In2PAs (F-43m), -1.6% biaxial strain in the (001) plane by GFN1-xTB (tight binding) -> energy relative to the unstrained structure 2.628 meV per atom, mean biaxial stress (tension positive) -0.982 GPa
Al3Nb3As8 (P-6) by PET-OMat-S (machine-learned potential) -> softest optical mode frequency at q = 0 (negative if unstable) -119.9 1/cm
lead zinc telluride (PbZnTe₂) (No. 166) by PET-OMat-S (machine-learned potential) -> atomic volume 29 Å³/atom
cubic CsPbF3 (Pm-3m) by PBE -> me* 0.42 m₀
NbCrN2 (Pmm2), +1.2% uniaxial strain along [001] by PBEsol -> atomic volume 9 Å³/atom
barium lanthanum vanadium oxide (Ba₂LaVO₆) (No. 87) by PET-OMat-S (machine-learned potential) (remark: without LO-TO splitting) -> top zone-centre optical mode 727 1/cm
copper rhodium selenide (CuRh₂Se₄) (No. 227), biaxially strained by +1% in the (110) plane by CHGNet 0.3.0 (machine-learned potential) -> atomic volume 20 Å³/atom
Cs2PtAuO6 (Fm-3m), at 10 GPa by PBE -> DOS within ~0.2 eV of EF 1.026 states/eV per atom
stephanite (Ag₅SbS₄) by LDA (remark: doubtful: it includes the strain energy of another functional's geometry) -> heat of formation -0.1 eV/atom
Cl1 F1 Pb1 (No. 216) by PBE -> calculated VBM–CBM gap 3.8 eV; vs measured: Cl1 F1 Pb1 (P4/nmm): band gap 5.2 eV (single crystal, reflection spectroscopy)
ordered Ti₀.₅Hf₀.₅Fe₂ (No. 216) by PBEsol (remark: doubtful) -> D_calc 9.662 g/cc, mean NN distance 2.524 angstrom, cell length a 6.762 angstrom, average distance from the Ti site to its 16 nearest neighbors 2.834 angstrom
ordered K₀.₅Li₀.₅Ta₀.₅Nb₀.₅O₃ (No. 5) by PBE -> atomic volume 14 Å³/atom
t-tellurium by optB86b-vdW (remark: doubtful: so small a gap may close between the k-points) -> calculated VBM–CBM gap 0.0 eV; vs measured: band gap 0.32 eV (298 K)
ordered W₀.₂₅Mo₀.₇₅S₂ (No. 187) by GFN1-xTB (tight binding) (remark: doubtful: it relaxed to a cell whose proportions differ from the given one's by over 8%) -> calculated VBM–CBM gap 0.7 eV
silicon ditelluride (No. 164), cell parameters taken from VTe₂ by PBE+D3(BJ) (remark: without LO-TO splitting) -> top zone-centre optical mode 294 1/cm
ordered Hf₀.₃₇₅Ti₀.₆₂₅Si (No. 6), biaxially strained by +1% in the (001) plane by PBE -> cell length a 6.766 angstrom, lattice constant b 3.741 angstrom, c-axis lattice parameter 10.14 angstrom, D_calc 6.464 g/cc, mean NN distance 2.531 angstrom, min. Ti–1NN distance 2.548 angstrom